First-principles data

SevenNet-l3i5 (machine-learned potential) predicts that GeSe4Sn [P-3m1, No. 164] (remark: doubtful: it includes the strain energy of another functional's geometry) has a ΔH_f of -0.21 eV atom⁻¹.

DFT (LDA) gives MgSe2Zn [R-3m, No. 166] a ΔH_f of -0.86 eV atom⁻¹.

vdW-DF-cx gives Ge2TiZr [P4/mmm, No. 123] a ΔH_f of -0.62 eV atom⁻¹.

DFT-PBEsol gives Ba2BiO6Ta [P4/mmm, No. 123] a ΔH_f of -2.48 eV atom⁻¹.

DFT (LDA) predicts that C2Ge2Si3Sn [Pm, No. 6] has a ΔH_f of 0.25 eV atom⁻¹.

DFT (LDA) predicts that Ge3O8Sn [C2/m, No. 12] (remark: doubtful: it includes the strain energy of another functional's geometry) has a ΔH_f of -2.01 eV atom⁻¹.

DFT-r2SCAN predicts that BiGaS2Te [Imm2, No. 44] has a ΔH_f of -0.36 eV atom⁻¹.

DFT-PBE gives Cl3CsIn [P6_3/mmc, No. 194] a ΔH_f of -1.33 eV atom⁻¹.

SCAN gives Hf2MoSi4Ti [Pmmm, No. 47] (remark: doubtful: it includes the strain energy of another functional's geometry) a ΔH_f of -0.35 eV atom⁻¹.

PBE+D3(BJ) predicts that AsClCuGa [R3m, No. 160] has a ΔH_f of -0.05 eV atom⁻¹.

WC predicts that Li2I3 [R-3c] has a ΔH_f of -1.14 eV atom⁻¹.

SevenNet-0+D3(BJ) (machine-learned potential) predicts that lutetium orthotantalate [P2/c, No. 13] has a ΔH_f of -3.39 eV atom⁻¹.

DFT (LDA) gives HgZnSSe [P4/mmm] a ΔH_f of -0.26 eV atom⁻¹.

PBE+U predicts that NaO6TlV2 [C2/c, No. 15] has a ΔH_f of -2.21 eV atom⁻¹.

rev-vdW-DF2 gives NbSbBr [P-6m2] a ΔH_f of -0.41 eV atom⁻¹.

DFT-PBEsol predicts that AlN3Sc2 [Immm, No. 71] (remark: doubtful: it includes the strain energy of another functional's geometry) has a ΔH_f of -1.78 eV atom⁻¹.

DFT-r2SCAN gives PdS [P63/mmc] a ΔH_f of -0.26 eV atom⁻¹. When PdS (P42/m) is measured, the formation enthalpy is -75 kJ/mol (298 K, thermochemical tables).

BLYP gives TiNbSi4 [Amm2] (remark: doubtful: it includes the strain energy of another functional's geometry) a ΔH_f of -0.16 eV atom⁻¹.

WC predicts that HfN4Nb3 [Pm-3m, No. 221] has a ΔH_f of -1.59 eV atom⁻¹.

PET-OMAD-S (machine-learned potential) predicts that PbS2V [P6_3/mmc, No. 194] has a ΔH_f of -0.84 eV atom⁻¹.

WC gives GeHfO6Si [P2, No. 3] (remark: doubtful: it includes the strain energy of another functional's geometry) a ΔH_f of -2.50 eV atom⁻¹.

MACE-MPA-0+D3(BJ) (machine-learned potential) predicts that CaO6Sc2Ti [Imm2, No. 44] has a ΔH_f of -3.44 eV atom⁻¹.

PET-OMat-S (machine-learned potential) gives K2Cd2Cl3I3 [P-4m2] a ΔH_f of -1.27 eV atom⁻¹.

DFT-r2SCAN gives Au4Cu5Sn3 [P3m1, No. 156] (remark: doubtful: it includes the strain energy of another functional's geometry) a ΔH_f of 0.08 eV atom⁻¹.